Computed values

r2SCAN gives Ti3Zn2Ga (P4/mmm) a ΔE_f of -0.3 eV atom⁻¹. r2SCAN predicts that PtBe4Al (F-43m) has a ΔE_f of -0.5 eV atom⁻¹. r2SCAN predicts that Y2In (P63/mmc) has a ΔE_f of -0.5 eV atom⁻¹. r2SCAN+rVV10 gives HfAsTe (Immm) a ΔE_f of -0.9 eV atom⁻¹. r2SCAN predicts that GdMn2 (R-3m) has a ΔE_f of 0.0 eV atom⁻¹. r2SCAN+rVV10 predicts that L21 YPd2In has a ΔE_f of -0.9 eV atom⁻¹. r2SCAN predicts that Ba3Ti2O7 (Fmm2) has a ΔE_f of -3.3 eV atom⁻¹. r2SCAN+rVV10 predicts that GaSiAs (Imm2) has a ΔE_f of -0.2 eV atom⁻¹. r2SCAN+rVV10 gives Cd2Pb2As3P (C2) a ΔE_f of 0.0 eV atom⁻¹. r2SCAN gives Ag2HgSiTe4 (I-4) a ΔE_f of -0.1 eV atom⁻¹. r2SCAN predicts that K3BrCl2 (P-3m1) has a ΔE_f of -2.2 eV atom⁻¹. r2SCAN gives pyrite-type MgTe2 (Pa-3) a ΔE_f of -0.7 eV atom⁻¹. r2SCAN predicts that NiAs-type RhBi (P63/mmc) has a ΔE_f of -0.2 eV atom⁻¹. HSE06 predicts that nickel tungsten oxide (P2/c) has a ΔE_f of -2.0 eV atom⁻¹. In the lab, NiWO4 (P2/c) shows a formation enthalpy of -1130 kJ/mol, or -1.95 eV/atom (298 K, Kubaschewski's thermochemical tables). r2SCAN+U gives ScVO3 (R-3) a ΔE_f of -3.2 eV atom⁻¹. r2SCAN gives SiC4H8Br4 (P-421c) a ΔE_f of -0.1 eV atom⁻¹.